DFT results

1. copper indium telluride (CuInTe2) (I-42d), (110)-oriented surface, t_film = 8.7 Å: DFT-HSE06 calculated lowest direct bandgap 1.592 eV [observed: bulk CuInTe2 (I-42d): band gap = 0.96 eV (approximate)]
2. Co1 Si1 Ti1 (Pnma), (100)-oriented surface, t_film = 6.1 Å: DFT (LDA) (remark: doubtful: it includes the strain energy of another functional's geometry) γ_surf 2.98 J m⁻²
3. ilmenite-type calcium stannate: DFT-PBEsol volume per atom 13.8 A^3/atom [observed: volume = 13.29 Å³/atom (diffraction)]
4. Fe1 Pd1 Si2 Zr1 (I-4m2), (100)-oriented surface, t_film = 5.8 Å: PBE+rVV10L (remark: doubtful) E_vac − E_F 4.48 eV
5. fluorite-type CoSi2 (Fm-3m), neutral Co interstitial, 24-atom cell, Co-rich: BLYP (remark: doubtful: it includes the strain energy of another functional's geometry) E_form 0.86 eV
6. Sn3SSe5 (R3), sheet, 1 layer: PBE+D3(BJ) (remark: doubtful) conduction band minimum below the vacuum level 5.21 eV
7. Zr2GeSiO8 (I-4), neutral O vacancy (next to 1 Ge), 24-atom cell: HSE03 calculated largest spacing between adjacent energy levels near the Fermi level 3.671 eV, calculated energy gap between occupied and unoccupied states 3.671 eV
8. PbSnSTe (R3m): DFT-PBE volume per atom 30.1 A^3/atom
9. Ga2 In2 Se3 Te1 (P3m1), Cd replacing Ga (next to 1 In and 3 Se), on 1 of 8 sublattice sites: PBEsol+D3(BJ) (remark: doubtful: it includes the strain energy of another functional's geometry) energy of substitution 0.39 eV
10. Cd1 S4 Zn3 (P3m1), (11-20)-oriented surface, t_film = 7.8 Å: PBE+D3(BJ) calculated lowest direct bandgap 2.562 eV [observed: Cd0.25Zn0.75S (alloy, P63mc): band gap = 3.2 eV (film, optical absorption)]
11. Si3 Sn1 (P-3m1), neutral Sn monovacancy, 32 atoms/cell: DFT-r2SCAN calculated energy gap between occupied and unoccupied states 0.000 eV
12. Al2 Ga3 N6 Sc1 (P3m1), neutral Sc antisite on the Al site (site 2 of 2), 36 atoms/cell: PW91 calculated largest spacing between adjacent energy levels near the Fermi level 2.815 eV, calculated energy gap between occupied and unoccupied states 2.815 eV
13. tungstenite (tungsten disulfide) (P6_3/mmc): vdW-DF2 directionally averaged hole effective mass (harmonic mean) 0.744 mₑ [observed: WS2 (single layer, P63/mmc): hole mass = 0.4 m_e (monolayer, film, 110 K, ARPES)]
14. Mn3Pt (P63/mmc), (0001) surface, 5.9 Å film: DFT-r2SCAN (remark: doubtful) γ_surf 2.97 J m⁻²
15. Cr1 N7 Ti5 Zr1 (I4mm): DFT-PBEsol density of states N(E) averaged over approximately E_F ± 0.4 eV 0.416 states/eV per atom, spin polarisation in the vicinity of the Fermi level 1.57 %, max. atomic spin moment m_s 1.888 μ_B
16. Hf4 S4 Se1 Te3, 2D form: SevenNet-l3i5 (machine-learned potential) formation energy per atom -1.28 eV per atom
17. Hf3Ge2 (P4/mbm), (100) surface, 3.5 Å film: DFT-r2SCAN (remark: doubtful: it includes the strain energy of another functional's geometry) γ_surf 2.34 J m⁻²
18. Al1 Ga1 P2 (P3m1), (11-20)-oriented surface, t_film = 9.7 Å: MS2 (remark: doubtful: it includes the strain energy of another functional's geometry) γ_surf 0.87 J m⁻²
19. Ge3 I8 Sn1 (R-3m): PBE0@PBE calculated lowest direct bandgap 3.091 eV
20. hexagonal Ni3Sn, (0001)-oriented surface, t_film = 10.6 Å: DFT-PBEsol (remark: doubtful) density of states N(E) averaged over approximately E_F ± 0.2 eV 0.890 states/eV per atom
21. titanium dioxide (TiO2) (P3_221), (10-11)-oriented surface, t_film = 7.8 Å: DFT (LDA) VBM depth below vacuum 8.43 eV [observed: TiO2 (anatase, I41/amd): ionisation energy = 7.3 eV (valence band maximum relative to vacuum)]
22. cubic trivanadium silicide, Hf replacing vanadium, on 1 of 24 sublattice sites: DFT-r2SCAN lattice parameter a 4.714 Å, average bond length at the dopant site (14 nearest neighbors) 2.803 Å, change in average atomic volume 2.056 %
23. Mg3 O8 Zn5 (Imm2), Bi replacing Mg (site 2 of 3), on 1 of 6 sublattice sites: PBE+D3(BJ) calculated largest spacing between adjacent energy levels near the Fermi level 1.794 eV, calculated energy gap between occupied and unoccupied states 0.000 eV
24. As1 Cu1 Mg1 (P4/nmm): DFT-PBE lattice parameter a 4.009 Å, unit-cell parameter c 6.322 Å [observed: a = 3.95, c = 6.22 Å (Cu2Sb type)]